Simulation summary

Compound & Symmetry & Case & experimental value & Method & Remark & Result \\
\hline
Na3TaSe4 & I-42m & - & - & DFT (PBEsol) & - & calculated min. direct gap 2.486 eV \\
Ge5Si3 & P-4m2 & - & - & HSE06 hybrid DFT & - & calculated min. direct gap 1.064 eV \\
orthorhombic InS & - & - & smallest direct gap = 2.58 eV (orthorhombic, single crystal, 10 K, optical absorption) & HSE06 hybrid DFT & - & calculated min. direct gap 2.343 eV; directionally averaged hole effective mass (harmonic mean) 0.345 mₑ \\
antiferrodistortive SrTiO$_3$ & - & biaxially strained by -2% in the (001) plane & unstrained SrTiO3 (perovskite, I4/mcm): band gap = 3.26 eV (single crystal, 3 K, optical absorption) & PBEsol0 & - & calculated min. direct gap 4.244 eV \\
gallium aluminum arsenide (GaAl$_2$As$_3$) & P3m1, No. 156 & biaxially strained by +1.2% in the (0001) plane & - & r²SCAN+D3(BJ) & - & calculated min. direct gap 1.453 eV \\
Na$_2$MgCl$_2$Br$_2$ & Cmmm, No. 65 & - & - & vdW-DF2 & - & calculated min. direct gap 4.195 eV \\
SO$_3$ & P2$_1$/c, No. 14 & biaxially strained by +1% in the (001) plane & - & PBEsol+D3(BJ) & - & calculated min. direct gap 5.843 eV \\
ordered ZnSnAs$_{1.5}$P$_{0.5}$ & C2, No. 5 & - & - & AM05 & doubtful: the gap is so narrow that the bands may be crossed or inverted & calculated min. direct gap 0.125 eV \\
Al$_4$SiC$_4$ & P6$_3$mc, No. 186 & biaxially strained by -2% in the (0001) plane & unstrained Al4SiC4 (hexagonal wurtzite-type Al4SiC4, P63mc): smallest direct gap = 3.2 eV (phase modulated spectroscopic ellipsometry) & CAM-B3LYP & - & calculated min. direct gap 5.933 eV \\
MgO & Fm-3m & - & band gap = 7.8 eV (direct) & GW (G0W0@HSE06) & - & calculated min. direct gap 8.196 eV \\
Li2Ti7Nb6O30 & P3 & -4.5% uniaxial strain along [1-100], other dimensions held & - & LAK & - & calculated min. direct gap 3.088 eV \\
TlGaSSe & P3m1 & +2.25% uniaxial strain along [1-100], other dimensions held & - & r²SCAN+D3(BJ) & - & calculated min. direct gap 0.413 eV \\
lead tin telluride (PbSnTe$_2$) & P4/mmm, No. 123 & - & - & HSE06 hybrid DFT & - & calculated min. direct gap 0.338 eV \\
C$_{22}$H$_{12}$N$_2$O$_2$S & P$\bar{1}$, No. 2 & at p = 1 GPa & - & SCC-DFTB+LJ (tight binding) & - & calculated min. direct gap 1.531 eV \\
ordered Ga$_{0.2}$Al$_{0.8}$P$_{0.4}$Sb$_{0.5}$As$_{0.1}$ & C2, No. 5 & (001)-plane biaxial strain: +2%, cell clamped out of plane & - & HSE06 hybrid DFT & - & calculated min. direct gap 1.318 eV; strain energy 8.930 meV atom⁻¹; mean in-plane stress σ$_∥$ (positive = tensile) 2.873 GPa \\
mercury iodide (HgI) & I4/mmm, No. 139 & at p = 1 GPa & - & DD-RSH-CAM & - & calculated min. direct gap 2.575 eV \\
indium gallium aluminum phosphide (In$_4$Ga$_2$AlP$_7$) & R3m, No. 160 & under uniaxial strain of +1% in the [1$\bar{1}$00] direction, other dimensions fixed & - & HSE06 hybrid DFT & - & calculated min. direct gap 1.509 eV \\
yttrium indium aluminum nitride (YIn$_5$AlN$_7$) & R3m, No. 160 & - & - & DFT (PBEsol) & - & calculated min. direct gap 0.732 eV \\
PbMgSn$_2$SeS$_3$ & Cm, No. 8 & - & - & HSE06 hybrid DFT & - & calculated min. direct gap 1.326 eV \\
C$_{10}$H$_{14}$O$_4$Pt & P$\bar{1}$, No. 2 & at p = 3 GPa & - & rVV10 & - & calculated min. direct gap 2.055 eV \\
sodium copper selenide (NaCuSe) & Cmme, No. 67 & biaxially strained by -2% in the (001) plane & - & AM05 & - & calculated min. direct gap 2.123 eV \\
Cs$_2$HfBr$_5$I & I4mm, No. 107 & (110)-plane biaxial strain: +2%, cell clamped out of plane & - & HSE06 hybrid DFT & - & calculated min. direct gap 3.965 eV; directionally averaged hole effective mass (harmonic mean) 1.141 mₑ; strain energy 1.366 meV atom⁻¹; mean in-plane stress σ$_∥$ (positive = tensile) 0.301 GPa \\
sodium manganese bismuth oxide (Na$_3$Mn$_2$BiO$_6$) & C2, No. 5 & - & - & DFT (PBEsol) & - & calculated min. direct gap 1.198 eV \\
ordered Mg$_{1.5}$Zn$_{0.5}$PbS$_2$Se & P1, No. 1 & constrained to the Mg$_3$ZnCd$_2$S$_4$Se$_2$ lattice & - & HSE06 hybrid DFT & - & calculated min. direct gap 2.953 eV \\